Calculated properties

According to DFT (r2SCAN), LaNi6Ge4 [P-6m2] has a shear modulus of 57 GPa and a Young's modulus of 152 GPa. At the DFT (r2SCAN) level, Ga5V5O20·H2O [P1] shows a shear modulus of 14 GPa and a Young's modulus of 33 GPa. According to DFT (r2SCAN), a neutral nitrogen-site vacancy in Ta₂₉AsN₅₀ [Cm] has a change of the net moment by a vacancy of 0.00 μB. At the hybrid DFT (HSE06) level, Cs₂Rb₂BaSrTh₂O₈ [Pma2] shows a theoretical least direct gap of 4.76 eV and a theoretical band gap with spin-orbit coupling of 4.48 eV. At the DFT (r2SCAN) level, the (112) ZrAl₂Ge surface [Pmma] shows a surface energy of 1.1 J/m2. According to r²SCAN+rVV10, against HSE06's band edges, an interstitial hydrogen atom in chalcopyrite CuInTe₂ has a defect's donor level, below the conduction-band bottom of 0.49 eV, a defect's acceptor level, above the valence-band top of 0.53 eV, a defect's deepest level, from the nearer band edge of 0.49 eV and a formation energy of interstitial H⁺ at the valence-band top of 1.47 eV. According to DFT (r2SCAN), the (012) surface of K3Gd(BO3)2 [Pnma] has a surface energy of 0.7 J/m2. According to r²SCAN+rVV10, the (131) K₂PdHg₂ surface [Cmce] has a surface energy of 0.5 J/m2. According to DFT (r2SCAN), Fe₂Ag₃B [P2₁/m] (remark: the magnetic order is undecided) has a net moment of 0.0 μB/atom. According to r²SCAN+rVV10, Rh₄Ti₃Te₄ [I-42m] has a shear modulus of 46 GPa and a Young's modulus of 124 GPa. At the r²SCAN+rVV10 level, the (10-10) KBa₇Sb₃Te₃ surface [R3] (remark: may be polar) shows a surface energy of 0.6 J/m2. According to HSE06+D3, TlIn₃O₃(OH)₅F [Cm] has a theoretical band gap of 2.9 eV. At the DFT (r2SCAN) level, Co₂VAl [Fm-3m] shows a net moment of 0.5 μB/atom. As measured, Co2VAl (Fm-3m) has a saturation moment per atom of 0.412 μB (L2_1/B2, partial B2 disorder). At the r²SCAN+rVV10 level, PaCl5 [C2/c] shows a volume of 30 Å³/atom. Experiment gives PaCl5 (C2/c) a volume of 30.38 Å³/atom (diffraction). At the DFT (r2SCAN) level, La2Au2Al [Immm] shows a bulk modulus of 76 GPa. According to hybrid DFT (HSE06), LuHfTaO₆ [P2₁/c] has an electronic permittivity of 4.07, a lowest optical vibration at Γ of 53 cm⁻¹ and a highest vibration at Γ, with the longitudinal shift of 841 cm⁻¹.